PBE predicts that neutral lithium in an interstitial position (Liᵢ) in schafarzikite-type ZnSb₂O₄ (28-atom host supercell) (remark: doubtful) has a total magnetization of the cell of 0.163 Bohr magnetons and a maximum atom-resolved spin moment of 0.005 Bohr magnetons.
LDA gives a neutral missing bismuth atom (VBi) in hexagonal BiNa₃ (space group No. 194) (bismuth-rich, 24 atoms/cell) (remark: doubtful: it includes the strain energy of another functional's geometry) a ΔEf of 1.60 eV.
PBE+D2 predicts that Ti2Cl3I3 (space group Pm) has an electronic DOS in a window of about ±0.4 eV centered on the Fermi energy of 0.519 states/eV per atom and a maximum atom-resolved spin moment of 0.075 Bohr magnetons.
PBEsol+D3(BJ) predicts that As₄P (space group No. 8) has an electronic DOS in a window of about ±0.4 eV centered on the Fermi energy of 0.147 states/eV per atom.
HSE06 predicts that a substitutional magnesium impurity at the zinc site (MgZn) in ZnIr₂B₂ (space group No. 139) (1-in-5 replacement) has a theoretical E_LUMO − E_HOMO of 0.000 eV.
PET-OMat-S (machine-learned potential) gives a freestanding sheet of Ti₃TeS₂Se₃ (remark: doubtful: the cell and its end members may not have kept one structure) an enthalpy of mixing from the two-dimensional end members TiSSe and TiTeSe of the same structure type of 6.886 meV per atom.
LDA predicts that a (001)-oriented surface of Sn₄Ge₃ (space group No. 12) (t_film = 18.5 Å) has a theoretical Eg of 0.00 eV.
PBEsol predicts that neutral interstitial zirconium (Zrᵢ) in ZrP₂ (space group No. 62) (24-atom host supercell) has a maximum change in position of a host atom of 0.541 Å.
PW91 predicts that Hf5Zr3Si8 (space group C2) (remark: doubtful: it includes the strain energy of another functional's geometry) has a formation energy referenced to the Cmcm phases of ZrSi and HfSi of -0.572 meV per atom.
revPBE gives a (112̄0)-oriented surface of AlGa₄P₅ (space group No. 160) (t_film = 3.8 Å) a valence band maximum below the vacuum level of 5.41 eV.
HSE06@PBE gives a (010)-oriented surface of AlGa₂In₂As₅ (space group No. 8) (t_film = 8.2 Å) a theoretical Eg of 1.67 eV.
PBEsol gives Cd₂KCsCl₆ (space group No. 225) a V/N of 27.9 A^3/atom.
PBEsol gives a neutral Si-on-Cr antisite in a sheet of CrSiTe3 (30-atom cell, from the pure elements) a ΔEf of 0.60 eV.
r2SCAN+rVV10 gives a (112̄0)-oriented surface of PdNa₂C₂ (space group No. 164) (t_film = 8.9 Å) an electron affinity (EA) of 2.97 eV.
PBEsol predicts that a substitutional tin impurity at the chromium site (SnCr) in a sheet of CrOCl (1-in-8 replacement) has a total magnetization of the cell of 20 Bohr magnetons and a maximum atom-resolved spin moment of 2.341 Bohr magnetons.
PET-OMAD-S (machine-learned potential) predicts that Nb₄CN₂ (space group No. 139) has an E_f of -1.02 eV/atom.
HSE06@PBE predicts that the (111) surface of Mg2OsH6 (space group Fm-3m) (15.3 Å film) has a theoretical Eg of 4.56 eV.
PBE gives the (11-20) surface of CoFe (space group P-6m2) (3.6 Å film) an electronic DOS in a window of about ±0.2 eV centered on the Fermi energy of 0.994 states/eV per atom and a spin polarization around the Fermi energy of -50.79 %.
PBE gives a neutral carbon-on-silicon antisite (CSi) in MoSiC₂ (space group No. 186) (32-atom host supercell) an average nearest-neighbor outward relaxation at the defect site of -0.233 Å and a maximum change in position of a host atom of 0.302 Å.
In the lab, bulk TeO2 (alpha-TeO2 (paratellurite), P41212) shows a smallest direct gap of 3.79 eV (powder, diffuse reflectance spectroscopy). HSE06@PBE gives a (001)-oriented surface of paratellurite (TeO₂) (t_film = 7.4 Å) a theoretical smallest valence-to-conduction band gap at the same k-point of 4.495 eV.
PBEsol predicts that Al₂Ga₄PAs₅ (space group No. 156) has a theoretical maximum bandgap in the neighbourhood of the Fermi energy of 0.751 eV and a theoretical E_LUMO − E_HOMO of 0.751 eV.
PBEsol gives Pd substituting for Rh in delafossite CuRhO2 (space group R-3m) (25% Pd) a cell parameter a of 3.082 Å, a unit cell dimension c of 17.04 Å, an avg. dopant–NN distance (6 neighbors) of 2.093 Å and a per-atom volume change ΔV/V0 of 1.300 %.
PBE+D3(BJ) gives a freestanding sheet of HfS₃ (space group No. 11) (N = 2 layers) a cleaving energy of 0.42 J/m².
r²SCAN gives a neutral missing zirconium atom (VZr) in WMoZrHf₃N₆ (space group No. 146) (48-atom host supercell) (remark: doubtful: the cell's symmetry or starting geometry may have kept it from a lower structure) a maximum change in position of a host atom of 0.261 Å.
PET-OMat-S+D3(BJ) (machine-learned potential) predicts that a freestanding sheet of Bi₂Te₃ (space group No. 166) (N = 2 layers) has a cleaving energy of 0.41 J/m².
PBE gives Ca₈SrBa (space group No. 83) (remark: doubtful: it includes the strain energy of another functional's geometry) a formation energy referenced to the I4/m phases of SrCa₄ and BaCa₄ of 1.109 meV per atom.
Experiment gives NbN (Fm-3m) a volume of 10.50 Å³/atom (diffraction). SevenNet-0 (machine-learned potential) gives NbN (space group I41md) a V/N of 11.1 A^3/atom.
In experiments on Pr (hexagonal, P63/mmc), the work function is 2.7 eV (photoelectric). PBEsol predicts that a (0001)-oriented surface of Pr (space group No. 194) (t_film = 5.6 Å) has a workfunction of 3.46 eV.
optB88-vdW gives the (110) surface of fergusonite YNbO4 (space group C2/c) (4.8 Å film) a valence band maximum below the vacuum level of 6.31 eV.
PBE predicts that NbW2CrP2 (space group P4mm) has a lowest optical-branch frequency at the BZ center (negative for an imaginary mode) of 93.41 cm^-1.
PBEsol gives a neutral missing gold atom (VAu) (site 4 of 4) in AgAu₃ (space group No. 166) (gold-rich, 32 atoms/cell) a ΔEf of 0.46 eV.
PBEsol predicts that a (100)-oriented surface of Cd₂SeTe (space group No. 129) (t_film = 4.2 Å) has an electron affinity (EA) of 4.14 eV.